Simulation summary

PET-OMAD-S (machine-learned potential) predicts that Hf3Nb2N5 (R-3m) (at 3 GPa) has a V/N of 10.9 Å³/atom.
r²SCAN+D3(BJ) predicts that LiCuBr2 (P-4m2) (+0.75% biaxial strain in the (001) plane) has a V/N of 22.3 Å³/atom.
SevenNet-l3i5 (machine-learned potential) gives LiNbO3-type MnSnO3 (-1% biaxial strain in the (0001) plane) a V/N of 12.2 Å³/atom. When unstrained MnSnO3 (R-3) is measured, the volume is 12.02 Å³/atom (diffraction).
PBEsol gives HfZr3O8 (I-42m) a V/N of 11.0 Å³/atom.
PBE predicts that Ti2SiPb (P-6m2) has a V/N of 20.0 Å³/atom.
GFN1-xTB (tight binding) predicts that SiSn (R-3m) (+1% biaxial strain in the (11-20) plane) has a V/N of 27.5 Å³/atom.
SevenNet-0 (machine-learned potential) gives RuCoNiSi6 (P3m1) a V/N of 13.8 Å³/atom.
PET-OMat-S (machine-learned potential) gives ZnCdHfGeO6 (R3) (+2.25% biaxial strain in the (0001) plane) a V/N of 11.7 Å³/atom.
PET-OMat-S (machine-learned potential) gives CuCo3 (P-6m2) (at 20 GPa) a V/N of 9.8 Å³/atom.
PBEsol gives CdTa2O6 (P42/mnm) a V/N of 12.4 Å³/atom.
SCAN gives Sn2GeSeTe2 (P-3m1) (-1.5% biaxial strain in the (10-10) plane) a V/N of 27.8 Å³/atom.
EAM (force field) gives Fe3CoNi2 (P3m1) a V/N of 11.3 Å³/atom.
r²SCAN+D3(BJ) gives BaSrTi2O6 (P4/mmm) (+0.5% uniaxial strain along [001]) a V/N of 12.3 Å³/atom.
r²SCAN+rVV10 gives Pb3ZrTi2O9 (P-3m1) a V/N of 12.9 Å³/atom.
PBE gives Pd3Rh3SbBi5 (Cm) (+2.4% uniaxial strain along [010]) a V/N of 22.2 Å³/atom.
PBE+U gives Ag5FeF8 (R-3m) a V/N of 17.3 Å³/atom.
PBEsol predicts that AlGa3O6 (R3) (+0.8% biaxial strain in the (10-10) plane) has a V/N of 9.5 Å³/atom.
r2SCAN predicts that Sn3Ge5 (Cm) has a V/N of 27.4 Å³/atom.
PET-OMat-S (machine-learned potential) predicts that GaAs (+0.75% biaxial strain in the (001) plane) has a V/N of 24.0 Å³/atom. In experiments on unstrained GaAs (F-43m), the volume is 22.59 Å³/atom (diffraction).
MACE-MPA-0 (machine-learned potential) predicts that PbSiCS (R3m) (at 2 GPa) has a V/N of 22.7 Å³/atom.
rVV10 predicts that W2S3Se (P3m1) has a V/N of 19.3 Å³/atom.
PBE predicts that ZnBiF6 (R-3) (-1.2% uniaxial strain along [0001]) has a V/N of 17.2 Å³/atom.
PBE+U gives EuDy2S4 (Pnma) a V/N of 24.5 Å³/atom.
PET-OMat-S (machine-learned potential) gives ZnInGaTe4 (C2) (+3% biaxial strain in the (001) plane) a V/N of 35.0 Å³/atom.